Simulation summary

Measurements on CoSi2 (Fm-3m) find a Debye temperature of 520 K (calorimetric, low-temperature specific heat). Calculations on fluorite-type CoSi₂ with HSE06+D3 yield a θ_Debye of 563 K.
Measurements on PbF2 (Fm-3m) find a Debye temperature of 219 K (cubic). Calculations on fluorite-type PbF₂ with HSE06+D3 yield a θ_Debye of 231 K.
In the lab, KTaO3 (Pm-3m) shows a Debye temperature of 594 K (cubic perovskite, from elastic constants, low-temperature limit). Calculations on cubic KTaO₃ with B3LYP yield a θ_Debye of 613 K.
Measurements on ZrZn2 (Fd-3m) find a Debye temperature of 327 K (cubic Laves phase, MgCu2 type, polycrystal, calorimetric, at 0 K, zero field). Calculations on MgCu2-type ZrZn₂ with HSE06 yield a θ_Debye of 405 K.
Calculations on the lanthanum cobalt germanide LaCoGe₃ in I4mm with PBE0 yield a θ_Debye of 379 K.
Experimentally, ReB2 (P63/mmc) has a Debye temperature of 731 K (hexagonal ReB2 type, 295 K, from elastic constants, resonant ultrasound spectroscopy). With PBE0, we obtain for hexagonal ReB₂ a θ_Debye of 765 K.
Experimentally, Na2Ti2Sb2O (I4/mmm) has a Debye temperature of 209 K (calorimetric, low-temperature heat capacity fit). With r2SCAN0, we obtain for Na₂Ti₂Sb₂O in I4/mmm a θ_Debye of 346 K.
Experiment gives CoSb3 (Im-3) a Debye temperature of 307 K (from the speed of sound). With r2SCANh, we obtain for CoSb₃ skutterudite a θ_Debye of 350 K.